First-principles data

H2NiO2 [P-3m1] | PW91 | largest spin moment on one atom: 1.630 μB; vs expt.: ordered moment 2 μB (beta, brucite type, powder, for Ni, neutron diffraction)
H4MnO2Cl2 [C2/m] | DFT-PBEsol (remark: not the ground state) | largest spin moment on one atom: 4.036 μB
MnIn2O4 [I41/amd] | DFT-r2SCAN | largest spin moment on one atom: 4.084 μB
PVO4(1 0 0) surface [I-4], 7.9 Å slab | DFT-PBE | largest spin moment on one atom: 1.396 μB
MgMnS2 [Cm], (010) surface, 5.5 Å film | DFT-HSE06 (remark: not the ground state) | largest spin moment on one atom: 4.504 μB
HfTaTi2O8 [Cmm2] | DFT-PBEsol | largest spin moment on one atom: 0.350 μB
Li4Mg2SiSn [Cmm2], neutral vacant silicon site, 32-site supercell | B3LYP | largest spin moment on one atom: 0.000 μB
ordered Hf0.5Zr0.5O2 [P21/m], neutral vacant hafnium site, 24-site supercell | DFT-PBEsol (remark: doubtful) | largest spin moment on one atom: 0.897 μB